Calculated properties

Crystal & Space group & System & measured & Method & Remark & Result \\
\hline
HfSeTe & - & 2D slab & - & hybrid DFT (HSE06) & doubtful & CBM depth below vacuum 5.0 eV \\
B₃PAs₂ & No. 44 & (100) biaxial strain, ε = +2.4% & - & DFT (r2SCAN) & - & a-axis length 3.306 Å; b-axis length 10.21 Å; c 4.815 Å; theoretical density 4.358 g/cm³; nearest-neighbor distance averaged over all atoms 2.024 Å; shortest As–neighbor distance in the first coordination shell 2.074 Å \\
B2 NiGa & Pm-3m & - & volume = 12.02 Å³/atom (diffraction) & revPBE & - & V/N 13 A^3/atom \\
SnGe2S3 & Immm & - & - & DFT-PBE & - & formation energy per atom -0.3 eV/atom \\
SnSi₂O₆ & No. 5 & uniaxially strained by -1% along [001] & - & rev-vdW-DF2 & - & electron band mass 0.55 m_0 \\
CoPt₂NiSi₄ & No. 6 & - & - & MACE-MPA-0 (machine-learned potential) & - & V/N 14 A^3/atom \\
RbGaCuAs₂ & No. 115 & - & - & DFT (LDA) & - & theoretical density 4.912 g/cm³; nearest-neighbor distance averaged over all atoms 2.630 Å; a-axis length 3.856 Å; c 8.378 Å; average distance from the As site to its 4 nearest neighbors 2.469 Å \\
InSn & No. 194 & (112̄0) biaxial strain, ε = +0.5% & - & PBE+D3 & doubtful & density of states N(E) averaged over approximately EF ± 0.2 eV 0.546 states/eV per atom; mean magnitude of the group velocity on the Fermi surface 10.89 10⁵ m/s \\